First-principles data

Q: What does r2SCAN+D4 give for YO(NO3) in Pmmn?
A: The total magnetic moment per atom is 0.00 μ_B/atom.

Task: estimate the r2SCAN meta-GGA result for PdPbO2 in Imma, #74.
Answer: volume 15.2 Å³/atom
In experiments on PdPbO2 (Imma), the volume is 15.05 Å³/atom (diffraction).

Task: estimate the r2SCAN meta-GGA result for orthorhombic NbCaO3.
Answer: volume 12.2 Å³/atom

Q: What does r2SCAN meta-GGA give for Ru2CsP2 in I4/mmm, #139?
A: The calculated density is 5.74 g/cm³, the ΔE vs. competing phases is -94 meV atom⁻¹, the cohesive energy is 4.75 eV per atom and the density of states at the Fermi level is 0.45 per eV per atom.

Q: What does HSE06 hybrid DFT give for Pb2SeI2 in R-3m, #166?
A: The theoretical electronic band gap is 1.86 eV.

Task: estimate the an independent-particle absorption spectrum (r2SCAN+D4, shifted to HSE06's gap) result for GaTeCl in Pmn2_1, #31.
Answer: IPA optical dielectric constant 5.42, difference in optical absorption threshold between polarizations 0.28 eV and theoretical absorption onset offset E_onset − Eg 0.34 eV

Task: estimate the DFT (PBE) result for BeYBr in P-3m1, #164.
Answer: ΔHf -0.91 eV per atom

Q: What does r2SCAN+rVV10 give for Pd2HfGa in Fm-3m?
A: The total magnetic moment per atom is 0.00 μ_B/atom.

Task: estimate the PBEsol, at 300 K with vibrations result for SnP3 in R-3m, #166.
Answer: V(300 K) from PBEsol including phonons 20.47 Å³/atom
Experiment gives it a volume of 20.65 Å³/atom (diffraction).

Task: estimate the BEEF-vdW result for SnCd2Yb in P4/mmm, #123.
Answer: calculated density 8.40 g/cm³ and density of states at the Fermi level 0.60 per eV per atom

Q: What does r2SCAN meta-GGA give for 321 phase Nb3CAs2?
A: The volume is 15.4 Å³/atom.

Task: estimate the rev-vdW-DF2 result for ordered NbO2I0.5Br0.5 in Pm, #6.
Answer: calculated density 5.14 g/cm³